Simulation summary

At the PBE level, Cd3HgZn2Te6 [P3m1] shows an electron effective mass of 0.04 m0. At the HSE06@PBE level, a 2D form of ordered MoSe$_{0.5}$S$_{1.5}$ (+0.8% uniaxial strain along the shortest lattice vector) shows an ionization potential (IP) of 5.84 eV. At the LDA level, SnSrBr$_{4}$ [No. 129] shows a hole eff. mass (directional harmonic avg.) of 1.006 m0. According to r²SCAN+rVV10, rutile NiF2 [P42/mnm] has a maximum local spin moment of 1.739 Bohr magnetons. Measurements on it find an ordered moment of 2 μB (tetragonal, for Ni, 23 K). At the PBEsol level, TaSbO$_{5}$ [No. 6] ((001) biaxial strain, ε = -3%) shows a unit-cell parameter a of 3.752 angstrom, a unit cell dimension b of 3.720 angstrom, a unit cell dimension c of 6.689 angstrom, a ρ of 6.961 g/cm³, an average nearest-neighbour interatomic distance of 1.902 angstrom and a shortest Ta–neighbor distance in the first coordination shell of 1.887 angstrom. According to PBE, W$_{3}$Ta$_{3}$C$_{4}$ [No. 156] has a mean atomic volume of 12.4 Å³ per atom. According to LDA (VWN), Ti2HfCN2 [P3m1] (-4.5% biaxial strain in the (11-20) plane) has a near-Fermi-level density of states (DOS, window half-width ≈ 0.2 eV) of 0.317 states/eV per atom. At the PBE0@PBE level, Ruddlesden-Popper SnBa$_{2}$O$_{4}$ shows a calculated minimum direct band gap of 5.492 eV. At the r²SCAN+rVV10 level, Sn$_{4}$C$_{3}$Ge [No. 160] shows a near-Fermi-level density of states (DOS, window half-width ≈ 0.2 eV) of 0.141 states/eV per atom. At the PET-OMat-S (machine-learned potential) level, antifluorite SnMg$_{2}$ [No. 225] (at a pressure of 4.5 GPa) shows a mean atomic volume of 24.0 Å³ per atom. Measurements on SnMg2 (Fm-3m) at ambient pressure find a volume of 25.73 Å³/atom (diffraction). According to PBEsol, Al$_{2}$AgCo [No. 123] has a near-Fermi-level density of states (DOS, window half-width ≈ 0.2 eV) of 0.345 states/eV per atom, a mean Fermi velocity ⟨v$_{F}$⟩ of 6.187 10⁵ m/s, a spin polarization P close to the Fermi level of 3.75 % and a maximum local spin moment of 0.524 Bohr magnetons. At the PBE level, PbSi2N4 [I-42d] shows an enthalpy of formation of -0.21 eV per atom.